L12 FeNi3 (space group Pm-3m) by revPBE -> volume 11 Å³/atom; vs measured: volume 11.14 Å³/atom (diffraction)
L11 CuNi (space group R-3m) by PBE -> density 8.961 g/cm³, mean distance to the nearest neighbour 2.514 Å, lattice constant a 2.514 Å, lattice constant c 12.42 Å, mean distance from the Cu site to its 12 nearest neighbours 2.521 Å
SbW (space group P-6m2), pressurized to 10 GPa by r2SCAN -> density of states within about 0.2 eV of the Fermi level 0.808 states/eV per atom, mean Fermi velocity 5.585 10⁵ m/s
vacancy-ordered double perovskite cesium chlorostannate by PBE+D3(BJ) -> mean electron mass 0.69 m_e
iridium monosilicide (space group Pm-3m), pressurized to 1.5 GPa by PBEsol -> density of states within about 0.2 eV of the Fermi level 1.139 states/eV per atom, mean Fermi velocity 3.438 10⁵ m/s
SSeSn (space group Cm), +2% [010] uniaxial strain, lateral dimensions fixed by PBE+D3(BJ) -> mean distance to the nearest neighbour 2.634 Å, shortest distance from Sn to its first shell of neighbours 2.586 Å, longest distance from Sn to its first shell of neighbours 2.732 Å
AsB4PSb2 (space group P3m1) by r2SCAN -> computed band gap 0.4 eV
MgZnTe2 (space group P-4m2), +1% biaxial strain in the (001) plane by PET-MAD-S 1.6 (machine-learned potential) -> volume 31 Å³/atom
NaI (space group Fm-3m), +1% biaxial strain in the (111) plane, other dimensions held by PET-OMAD-S+D3(BJ) (machine-learned potential) -> energy relative to the unstrained cell 0.805 meV/atom, mean in-plane stress, positive in tension 0.415 GPa
Hf2S8SnTi, sheet by PBEsol -> electron affinity 5.8 eV
KLiN2Zr (space group P-4m2) by PET-OMat-S (machine-learned potential) -> shear modulus (Hill average) 23.78 GPa, Young's modulus (Hill average) 62.49 GPa, elastic constant C11 132.2 GPa, elastic constant C12 57.25 GPa, elastic constant C13 21.37 GPa, elastic constant C33 74.07 GPa
hexagonal diamond (carbon) by GW (G0W0 from PBE) -> computed band gap 4.5 eV; vs measured: C (diamond, Fd-3m): band gap 5.4 eV (0 K)